GeF$_{4}$ [C2/c, monoclinic] / HSE06+D3 / volume 15.7 Å^3/atom; vs experiment: GeF4 (I-43m): volume = 16.50 Å³/atom (diffraction)
LuCoGa$_{5}$ [P4/mmm, tetragonal] / mBEEF / volume 16.3 Å^3/atom
Mg2AuInS4 [Pmm2] / AM05 / volume 23.9 Å^3/atom
rosiaite-type NiSb2O6 [P-31m] / PET-OMat-S (machine-learned potential) / volume 11.9 Å^3/atom
MnRuRhGe [F-43m, cubic] / GGA-PBEsol / volume 13.2 Å^3/atom
HfWO$_{4}$ [C2/m, monoclinic] / PET-OMat-S (machine-learned potential) / volume 14.7 Å^3/atom
WAl$_{3}$ [I4/mmm, tetragonal] / HSEsol / volume 14.7 Å^3/atom
Ru$_{5}$NiSi$_{6}$ [C2/m, monoclinic], +2% uniaxial strain parallel to [010] / SevenNet-l3i5 (machine-learned potential) / volume 12.7 Å^3/atom